| crystal | symmetry | case | theory | remark | result | expt. |
|---|---|---|---|---|---|---|
| BePbZn6S8 (beryllium lead zinc sulfide) | Cm | point defect Be_Zn[0] (site 1 of 6), 32-atom supercell, elemental reference states | PET-OMat-S (machine-learned potential) | - | formation energy E_f -0.01 eV | - |
| La5P4As | Immm | - | SevenNet-l3i5 (machine-learned potential) | - | bulk modulus 72 GPa | - |
| Mo6BiSe8 | R-3 | P substituting for Se (4-fold site), 1 in 16 | LDA | doubtful: the cells may differ in a second way, such as a distortion that only some of them made, so their differences needn't come from the stated change | mean density of states in a window of roughly ±0.4 eV centred on EF 0.451 states/eV per atom | - |
| Ni-Ag-Zn compound NiAgZn4 | - | (100)-oriented film, ~13 Å thick ({001} of the parent tetragonal lattice) | HSE06 | - | computed Eg 0.00 eV | - |
| RbInPo | Cmcm | (001) slab, 8.3 Å thick film | HSE06 | - | computed minimum direct energy gap 1.248 eV | - |
| Sc3Ir2In3 | P-62m | - | PBEsol | - | mean density of states in a window of roughly ±0.2 eV centred on EF 0.700 states/eV per atom | - |
| IrCo3Si2 (iridium cobalt silicide) | Pmc21 | point defect O_i[0], 24-atom simulation cell | r2SCAN | - | mean density of states in a window of roughly ±0.4 eV centred on EF 0.564 states/eV per atom; spin polarization near the Fermi level -27.90 %; total magnetic moment per cell 10.36 μB; highest spin magnetic moment among all atomic sites 1.378 μB | - |
| Ti2Co3Ge (titanium cobalt germanide) | P63/mmc | - | SevenNet-0 (machine-learned potential) | - | E_f -0.52 eV atom⁻¹ | - |
| HgZn2O3 | Fdd2 | Cd substituting for Zn (site 1 of 3), 1 in 8 | r2SCAN+D3(BJ)-ATM | - | energy of substitution 0.78 eV | - |
| NbSe2 (niobium selenide) | P63/mmc | point defect Cu_Nb (site 2 of 2), 1 in every 12 substituted | mBEEF | - | mean density of states in a window of roughly ±0.4 eV centred on EF 0.628 states/eV per atom | - |
| Pb4SnSe4Te | Cm | (010) surface, 6.5 Å film | PBEsol | - | computed minimum direct energy gap 0.537 eV | bulk Pb4SnSe4Te (alloy, Fm-3m): band gap = 0.14 eV (300 K, handbook value) |
| TiNb7Al4C4 (titanium niobium aluminum carbide) | P3m1 | point defect Mo_Nb (site 3 of 7), 14.3% Mo doping | HSE06 | - | mean density of states in a window of roughly ±0.4 eV centred on EF 0.315 states/eV per atom | - |
| Si2GeSn | I212121 | point defect P_Si (next to 2 Ge and 2 Si), 1 in every 16 substituted | r2SCAN | - | lattice parameter a 5.789 angstrom; b 5.786 angstrom; c 11.49 angstrom; average distance from the dopant site to its 4 nearest neighbors 2.407 angstrom; ΔV_atom/V_atom -0.033 % | - |
| Pd3NiSiGe3 | Pm | - | r2SCAN | - | mean atomic volume 15.1 Å3/atom | - |
| Ti2Hf3C3N2 | R3m | point defect H_i[0], 40-atom simulation cell | PBEsol | - | mean density of states in a window of roughly ±0.4 eV centred on EF 0.258 states/eV per atom | - |
| In2TeSe | Cm | 2D form, number of layers: 1 | rVV10 | - | cleavage energy 0.43 J/m^2 | - |